DFT (PBEsol) run on cubic ZnSe, +1.5% biaxial strain in the (001) plane finished: electron effective mass = 0.09 m0 [experimental value: unstrained ZnSe (F-43m): electron mass = 0.14 m_e (298 K)]
DFT-LDA run on Heusler LuPd2In finished: density of states within about 0.2 eV of the Fermi energy = 0.451 states/eV per atom, average electron speed at the Fermi level = 7.391 10⁵ m/s
GW (G0W0 from PBE) run on c-BN, at 6 GPa finished: computed direct band gap = 11.15 eV [experimental value: BN (hexagonal (layered), P63/mmc): smallest direct gap = 6.42 eV (film, 300 K, photocurrent excitation spectroscopy)]
DFT (PBEsol) run on B2AlP2As (P3m1) finished: lowest Γ-point phonon frequency excluding acoustic modes (imaginary reported as negative) = 74.90 cm⁻¹
DFT-LDA run on NaCl-type BaTe, -2% biaxial strain in the (110) plane finished: hole eff. mass (directional harmonic avg.) = 0.344 m0, strain energy per atom = 6.999 meV per atom, mean in-plane normal stress in the tension-positive convention = -1.398 GPa
DFT (PBEsol) run on rhombohedral Al4C3 (R-3m), at 15 GPa finished: bulk modulus = 221 GPa [experimental value: Al4C3 (R-3m) at ambient pressure: bulk modulus = 233 GPa]
DFT (PBE) run on NiCuIn (I4mm) finished: density of states within about 0.2 eV of the Fermi energy = 0.481 states/eV per atom, average electron speed at the Fermi level = 6.921 10⁵ m/s
PBEsol on HSE06 bands + SOC run on AlBP2 (P3m1), -0.5% biaxial strain in the (11-20) plane finished: one-third of the trace of the electron mobility tensor at 300 K = 706.3 cm²/Vs, 300 K electron mobility averaged within the strain plane = 639.4 cm²/Vs, μ_e,⊥(300 K) along the strain-plane normal = 840.1 cm²/Vs, one-third of the trace of the hole mobility tensor at 300 K = 344.4 cm²/Vs, mean mobility of holes parallel to the strained plane at 300 K = 388.5 cm²/Vs, hole drift mobility perpendicular to the plane of strain (T = 300 K) = 256.0 cm²/Vs
PBEsol on HSE06 bands + SOC run on tetragonal rutile SnO2, -1% biaxial strain in the (001) plane finished: one-third of the trace of the electron mobility tensor at 300 K = 324.2 cm²/Vs, 300 K electron mobility averaged within the strain plane = 275.8 cm²/Vs, μ_e,⊥(300 K) along the strain-plane normal = 421.0 cm²/Vs [experimental value: unstrained SnO2 (rutile, P42/mnm): electron mobility = 240 cm²/(V s) (single crystal, 300 K, Hall mobility)]
MACE-MPA-0+D3(BJ) (machine-learned potential) run on rock-salt SrS (Fm-3m) finished: bulk modulus = 53 GPa [experimental value: bulk modulus = 58 GPa]
PET-MAD-S 1.6 (machine-learned potential) run on GaAlN2 (R3m) finished: volume per atom = 11 Å³ per atom
DFT (PBEsol) run on AuCu3-type YIn3 (Pm-3m) (remark: without LO-TO splitting) finished: top zone-centre optical mode = 166 cm⁻¹
DFT (PBEsol) run on HfTaCN (P3m1) finished: density = 14.29 g/cm3, average nearest-neighbour interatomic distance = 2.216 Å, lattice parameter a = 3.096 Å, c-axis length = 5.394 Å, avg. NN distance at the Ta site (6 neighbors) = 2.214 Å
DFT-LDA run on HfTaVC2 (hafnium tantalum vanadium carbide) (R3m) finished: density of states within about 0.2 eV of the Fermi energy = 0.405 states/eV per atom
MACE-MPA-0 (machine-learned potential) run on AlSb (aluminum antimonide) (F-43m), +5.4% shear strain between [001] and [110] finished: strain energy per atom = 8.774 meV per atom, shear stress = 1.727 GPa
DFT (PBE) run on carobbiite (KF) finished: modulus of rigidity (Hill average) = 16.85 GPa, Young's modulus E in the Hill approximation = 42.55 GPa, elastic stiffness constant C11 = 61.04 GPa, elastic stiffness constant C12 = 14.25 GPa, elastic stiffness constant C44 = 13.50 GPa, highest zone-center phonon frequency of the computed cell = 194.1 cm⁻¹ [experimental value: shear modulus = 16.7 GPa (NaCl structure, polycrystal, 298 K, Voigt-Reuss-Hill average of single-crystal constants, from single-crystal elastic constants), Young's modulus = 41 GPa, C11 = 65.8 GPa (rock salt, single crystal), C12 = 15.2 GPa (single crystal, 300 K), C44 = 12.5 GPa (rocksalt)]
DFT (PBEsol) run on intermetallic LuAu2 (Fd-3m) finished: volume per atom = 20 Å³ per atom
DFT (PBEsol) run on SiS2 (P41212) finished: volume per atom = 21 Å³ per atom [experimental value: SiS2 (I-42d): volume = 21.34 Å³/atom (diffraction)]
DFT (PBEsol) run on intermetallic LaIn3 (Pm-3m) finished: density of states within about 0.2 eV of the Fermi energy = 0.537 states/eV per atom, modulus of rigidity (Hill average) = 33.03 GPa, Young's modulus E in the Hill approximation = 83.47 GPa, elastic stiffness constant C11 = 97.82 GPa, elastic stiffness constant C12 = 39.39 GPa, elastic stiffness constant C44 = 35.85 GPa
hybrid DFT (HSE06) run on rock-salt CaSe finished: computed E_g = 3.0 eV [experimental value: band gap = 3.85 eV (NaCl structure, 2 K, indirect, X-Gamma)]
DFT (PBE) run on rock-salt TiN (Fm-3m) finished: E_f = -1.8 eV/atom [experimental value: formation enthalpy = -336 kJ/mol (NaCl type, 298 K)]
DFT (PBEsol) run on epsilon-HfH2 (I4/mmm) finished: lattice parameter a = 3.466 Å, c-axis length = 4.232 Å, density = 11.79 g/cm3, average nearest-neighbour interatomic distance = 2.030 Å, minimum distance from H to its nearest neighbors = 2.030 Å, distance from H to its farthest first-shell neighbor = 2.116 Å [experimental value: a = 4.882 Å (tetragonal, 298 K, face-centred tetragonal cell), density = 11.4 g/cm³]
PBEsol+D3(BJ) run on InAl2As3 (P3m1) finished: hole eff. mass (directional harmonic avg.) = 0.157 m0
DFT (PBE) run on fcc Ir (Fm-3m), +2.4% uniaxial strain along [001] finished: resistivity–mean free path product in the basal plane = 3.833 10⁻¹⁶ Ω m², ρλ along the c-axis = 3.597 10⁻¹⁶ Ω m², strain energy per atom = 11.34 meV per atom, uniaxial stress (+ tensile, − compressive) = 10.12 GPa
DFT (PBEsol) run on KSbO3 (R-3) finished: elastic stiffness constant C33 = 88.06 GPa, elastic stiffness constant C44 = 23.67 GPa, Poisson's ratio (Hill) = 0.295, polycrystalline longitudinal elastic wave velocity v_l = 5.117 km/s, polycrystalline transverse sound velocity = 2.761 km/s, Debye temperature from elastic wave velocities = 368.2 K
GLLB-SC run on CdPbSe2 (P-4m2) finished: hole eff. mass (directional harmonic avg.) = 0.733 m0
DFT-LDA run on alpha-GeTe, +1% biaxial strain in the (11-20) plane finished: strain energy per atom = 1.743 meV per atom, mean in-plane normal stress in the tension-positive convention = 1.010 GPa
DFT (r2SCAN) run on B2 MgLa (Pm-3m), -2% uniaxial strain along [001] (remark: without LO-TO splitting) finished: top zone-centre optical mode = 202 cm⁻¹
DFT (r2SCAN) run on V2C (P-3m1) finished: density of states within about 0.2 eV of the Fermi energy = 0.402 states/eV per atom, average electron speed at the Fermi level = 2.262 10⁵ m/s, resistivity–mean free path product in the basal plane = 22.50 10⁻¹⁶ Ω m²
DFT (PBEsol) run on intermetallic PtRh (I41/amd) finished: resistivity–mean free path product in the basal plane = 3.621 10⁻¹⁶ Ω m², ρλ along the c-axis = 4.361 10⁻¹⁶ Ω m²
r2SCAN+D3(BJ) run on brucite MgH2O2 (P-3m1) finished: computed E_g = 5.4 eV
hybrid DFT (HSE06) run on Li2CN2 (I4/mmm), -3% biaxial strain in the (001) plane finished: computed direct band gap = 5.041 eV